Within PET-OMAD-S (machine-learned potential), dipotassium disulfide [#189] is found to have an average volume per atom of 29.6 Å³ per atom.
face-centered cubic platinum was studied in vdW-DF-cx, where its average volume per atom equals 15.1 Å³ per atom. As measured, Pt (Fm-3m) has a volume of 15.09 Å³/atom (diffraction).
Co₄PdNi [#187] was studied in DFT-HSE06, where its average volume per atom equals 12.8 Å³ per atom.
Within DFT-r2SCAN, UPtGe [#189] (remark: doubtful) is found to have an average volume per atom of 20.3 Å³ per atom. Experiment gives UPtGe (Imm2) a volume of 19.49 Å³/atom (diffraction).
Cr₅NiS₈ [#10] was studied in PBEsol+DMFT, where its maximum PM-phase persistent d-shell moment equals 3.297 Bohr magnetons and its highest instantaneous on-site magnetic moment of the d electrons equals 3.516 Bohr magnetons.
PtNi₇B₄ [#35] was studied in DFT-r2SCAN, where its average volume per atom equals 9.0 Å³ per atom.
Within DFT-r2SCAN, Co₈NiPt [#156] is found to have a DOS near EF (about ±0.2 eV) of 0.655 states/eV per atom, a spin polarization around the Fermi energy of -59.70 % and a largest single-site spin moment (m_max) of 1.922 Bohr magnetons.
Sc₆LuGaO [#216] was studied in DFT-PBEsol, where its average volume per atom equals 20.1 Å³ per atom.
C6H22Br4N2Sn [P-1] was studied in rVV10 (remark: without LO-TO splitting), where its highest-frequency Γ mode without LO–TO splitting equals 3092 cm-1.
Within DFT-PBEsol, Mn₂Al₃Ga₃ [#21] is found to have a magnetic moment per atom of 0.46 μ_B/atom.
HgZr₂Mo [#123] was studied in PET-OMat-S (machine-learned potential), where its E_form equals -0.15 eV atom⁻¹.
ScGaV2O8 [P-1] was studied in DFT-PBEsol, where its E_form equals -2.54 eV atom⁻¹.